HSEsol gives orthorhombic NdFeO3 (remark: in its own antiferromagnetic order; 4f moments left out) a net magnetization of 0.0 Bohr magnetons per atom.

r2SCAN-L predicts that YbTe (Fm-3m) has a cell volume per atom of 31 Å^3/atom. In the lab, it shows a volume of 32.31 Å³/atom (diffraction).

OFR2 predicts that B1 PbSe has an ωTO(Γ) of 49.4 1/cm. Experimentally, PbSe (Fm-3m) has a zone-centre TO phonon of 44 cm⁻¹ (300 K).

hybrid DFT (HSE06) predicts that PbBi2S4 (Pnma) (remark: it relaxed far from the starting structure) has a calculated min. direct gap of 1.76 eV.

DFT-PBE gives CdCl2-type NiCl2 (R-3m, no. 166) a calculated min. direct gap of 1.39 eV. In the lab, NiCl2 (R-3m) shows a band gap of 4.7 eV (single crystal, 100 K, photoconductivity).

revPBE+D3 predicts that CaFe4Sb12 skutterudite has a longitudinal sound speed of 4.65 km/s, a shear sound velocity of 2.63 km/s and a ΘD of 309 K.

HSE06+D3 predicts that defect stannite HgIn2Te4 has a unit cell dimension a of 6.116 angstrom and a cell length c of 12.419 angstrom. In experiments on HgIn2Te4 (I-42m), a = 6.186, c = 12.37 Å (defect stannite).

DFT-PBEsol predicts that Rb5Li6B11O22 (C2, no. 5) has a calculated min. direct gap of 4.56 eV.

rVV10 gives B2 TiRu a unit cell dimension a of 3.099 angstrom. Measurements on TiRu (Pm-3m) find a = 3.06 Å (CsCl type).

HSEsol gives Ca2Fe2O5 (Pnma, no. 62) (remark: in its own antiferromagnetic order) a net magnetization of 0.0 Bohr magnetons per atom.

r2SCAN+rVV10 with independent particles and HSE06's gap, where absorption reaches 1 per μm predicts that rock-salt KCl (on the r2SCAN+rVV10 structure) has a calculated Eg (optical) of 6.61 eV. Experimentally, it has a band gap of 8.7 eV.

DFT-PBE predicts that Pb5S2I6 (C2/m, no. 12) has a ΔHf of -0.6 eV per atom.